Calculated properties

compound  space group  case  method  remark  result  observed
tetragonal ordered Ga<sub>0.8</sub>Al<sub>0.2</sub>As  I-4, No. 82  (1 0 0) facet, 13.6 Å slab  PET-MAD-S 1.6+D3(BJ) (machine-learned potential)  -  surface formation energy 1.3 J/m²  -
orthorhombic ordered Ga<sub>0.25</sub>Al<sub>0.75</sub>Sb<sub>0.5</sub>As<sub>0.5</sub>  Amm2, No. 38  -  PET-OMat-S (machine-learned potential)  -  Voigt–Reuss–Hill shear modulus 32.89 GPa; Hill-averaged Young's modulus 82.36 GPa; frequency of the highest optical mode at Γ in the computed cell 340.2 1/cm; mixing energy relative to GaAl<sub>3</sub>As<sub>4</sub> and GaAl<sub>3</sub>Sb<sub>4</sub> in the Amm2 structure 29.18 meV per atom; isotropic Poisson ratio (VRH) 0.252; Vickers hardness H<sub>V</sub> from an empirical formula 4.966 GPa  -
PbFCl-type SrFCl  -  (1 0 0) facet, 4.2 Å slab  r2SCAN+D3(BJ)-ATM+SOC  doubtful: it includes the strain energy of another functional's geometry  surface formation energy 0.4 J/m²  -
zincblende mercury telluride  -  (1 1 0) facet, 11.8 Å slab  PET-OMat-S (machine-learned potential)  -  surface formation energy 0.1 J/m²  -
orthorhombic ordered Ta<sub>1.5</sub>Nb<sub>1.5</sub>W  Pmmm, No. 47  -  PBEsol  -  calculated energy gap 0.0 eV  -
orthorhombic ordered Mg<sub>0.5</sub>Zn<sub>0.5</sub>F<sub>2</sub>  Cmmm, No. 65  neutral V<sub>F</sub> (next to 2 Mg and 1 Zn), -2% biaxial strain in the (001) plane ({001} in the parent tetragonal cell), 24-atom supercell, referenced to the pure elements  PBE  -  formation energy E<sub>f</sub> 5.8 eV  -
monoclinic In<sub>2</sub>GaAl<sub>3</sub>P<sub>3</sub>As<sub>3</sub>  Cm, No. 8  -  PBEsol  -  hole effective mass (harmonic mean over directions) 0.209 m_0; Voigt–Reuss–Hill shear modulus 38.28 GPa; Hill-averaged Young's modulus 97.58 GPa; frequency of the highest optical mode at Γ in the computed cell 414.7 1/cm; mixing energy relative to GaAlPAs and InAlPAs in the R3m structure -2.830 meV per atom; isotropic Poisson ratio (VRH) 0.275  -
fcc copper  -  (0 0 1) facet, 14.5 Å slab  PBE  -  mean nearest-neighbour (NN) spacing 2.550 angstrom; separation of the film's two opposite outermost atomic planes 12.65 angstrom; minimum interatomic distance 2.532 angstrom  -
CdMnBr<sub>4</sub>  -  two-dimensional (2D) nanosheet  PBE  -  highest spin magnetic moment among all atomic sites 4.306 μB  -
trigonal ordered Sn<sub>0.5</sub>Ge<sub>0.5</sub>  P-3m1, No. 164  neutral V<sub>Ge</sub> (next to 1 Ge and 3 Sn), 32-atom host supercell  SCAN  -  N(E) within ~0.4 eV of E<sub>F</sub> 0.180 states/eV per atom  -
tetragonal BaSrTiO<sub>4</sub>  I4mm, No. 107  -  revPBE  -  calculated energy gap 2.0 eV  -
BaCu2Se2  I4/mmm  Cl substituting for Se, 1 in 10  PBE  -  calculated largest spacing between adjacent energy levels near the Fermi level 0.722 eV; calculated highest occupied to lowest unoccupied eigenvalue gap 0.000 eV  undoped BaCu2Se2 (Pnma): band gap 1.63 eV (diffuse reflectance)
CuPt-ordered Ga<sub>0.5</sub>Al<sub>0.5</sub>As  R3m, No. 160  (11-20) facet, 6.1 Å slab  HSE06@PBE  -  valence band maximum below the vacuum level 5.6 eV  -
hexagonal Zr<sub>3</sub>Ru<sub>3</sub>VSi<sub>2</sub>  P-62m, No. 189  (10-10) facet, 11.5 Å slab  r2SCAN  -  WF 3.4 eV  -
rhombohedral AuAgI<sub>2</sub>  R3m, No. 160  (11-20) facet, 6.8 Å slab  PBE0@PBE  doubtful: the cells may differ in a second way, such as a distortion that only some of them made, so their differences needn't come from the stated change  electron affinity 3.3 eV  -
tetragonal ordered Ge<sub>0.5</sub>Si<sub>0.5</sub>O<sub>2</sub>  I4<sub>1</sub>md, No. 109  -  PBEsol+D3(BJ)  -  calculated energy gap 2.8 eV  -